Computed values

crystal, space group, experiment, theory, result
monoclinic Zn2Ge2Sb3As, C2, -, "r2SCAN with the gap of HSE06, with independent particles", film's extinction coefficient k at 365 nm 1.99; film's refractive index n at 365 nm 3.67
monoclinic CsRbAl6Ge2Sb4, Pm, -, hybrid DFT (HSE06), formation energy -0.25 eV per atom
hexagonal Cu4CdSn, P6_3mc, -, DFT (r2SCAN), root-mean-square Fermi velocity 8.54 10⁵ m/s; plasma frequency along a 4.94 eV; plasma frequency along b 4.94 eV; plasma frequency along c 6.10 eV
MoO2, Pbcn, MoO2 (P21/c): volume = 10.96 Å³/atom (diffraction), DFT-PBEsol, volume 10.7 Å³ per atom
tetragonal PbV4O9, P4/n, -, r2SCAN+U, bulk modulus 50 GPa
rhombohedral SrCaSbBr, R3m, -, rev-vdW-DF2, magnetic moment 0.00 μB per atom
rhombohedral TiW6Re3, R-3m, -, DFT (r2SCAN), shear modulus 163 GPa; Young's modulus 418 GPa
monoclinic MnBeB3, P2_1/m, -, DFT (r2SCAN), magnetic moment 0.00 μB per atom
orthorhombic KUS3, Cmcm, -, "r2SCAN with independent particles and HSE06's gap, where absorption reaches 1 per μm", photon energy at which absorption reaches 1 per μm 2.20 eV
spinel MnFe2O4, Fd-3m, -, r2SCAN+U, shear modulus 65 GPa; Young's modulus 173 GPa
rhombohedral Ga7Te10, R32, -, r2SCAN+rVV10, density 5.48 g/cm³; energy above competing phases -2 meV/atom; cohesive energy 3.11 eV/atom
orthorhombic ScAsO4, Cmcm, -, DFT (r2SCAN), magnetic moment 0.00 μB per atom
(0001)-oriented hexagonal ThNb3O6 surface, P6_322, -, DFT (r2SCAN), work function 2.86 eV
monoclinic Sr3Hg3Sb4, P2/m, -, DFT (r2SCAN), magnetic moment 0.00 μB per atom
Ca3Mg2Hg3, P63/mcm, -, DFT (r2SCAN), shear modulus 21 GPa; Young's modulus 52 GPa
C11b NbSi2, I4/mmm, NbSi2 (P6222): density = 5.7 g/cm³ (X-ray), DFT-PBEsol, density 5.70 g/cm³; energy above competing phases 105 meV/atom; states at Fermi level 0.31 per eV per atom